Computed values

DFT-r2SCAN run on BaRhBi [C2/m, no. 12] finished: volume = 30.3 Å³/atom
DFT-r2SCAN run on rock-salt TaC finished: volume = 11.1 Å³/atom; vs observed: volume = 11.04 Å³/atom (diffraction)
DFT-r2SCAN run on GaAl2P3 [Cc, no. 9] finished: volume = 20.5 Å³/atom
DFT-r2SCAN run on La2IrAu [P21/m, no. 11] finished: volume = 26.1 Å³/atom
DFT-r2SCAN run on PtAg3 [Pm-3m] finished: volume = 16.6 Å³/atom
DFT-r2SCAN run on CeRh2Si [Cmcm, no. 63] finished: volume = 18.2 Å³/atom; vs observed: volume = 18.22 Å³/atom (diffraction)
r2SCAN+rVV10 run on Sr2SiS4 [P21, no. 4] finished: volume = 24.1 Å³/atom
r2SCAN+U run on Li4Co3Fe(PO4)4 [Pm, no. 6] finished: volume = 10.2 Å³/atom
DFT-HSE06 run on α-PbO2-type SnO2 [Pbcn] finished: volume = 11.8 Å³/atom; vs observed: SnO2 (P42/mnm): volume = 11.91 Å³/atom (diffraction)
DFT-r2SCAN run on BiMoO4 [Pna21] finished: volume = 13.5 Å³/atom
DFT-r2SCAN run on Hf2Zr2C3O [C2/m, no. 12] finished: volume = 12.6 Å³/atom
r2SCAN+D4 run on AuGeTe [P-3m1, no. 164] finished: volume = 24.7 Å³/atom
r2SCAN+rVV10 run on Ca3As2P [P-62m, no. 189] finished: volume = 25.2 Å³/atom
DFT-r2SCAN run on CuMgO2 [Cmme, no. 67] finished: volume = 9.4 Å³/atom
rev-vdW-DF2 run on Mo3N2 [R-3m, no. 166] finished: volume = 11.2 Å³/atom
HSE06+D3 run on YAgS2 [R3m] finished: volume = 22.7 Å³/atom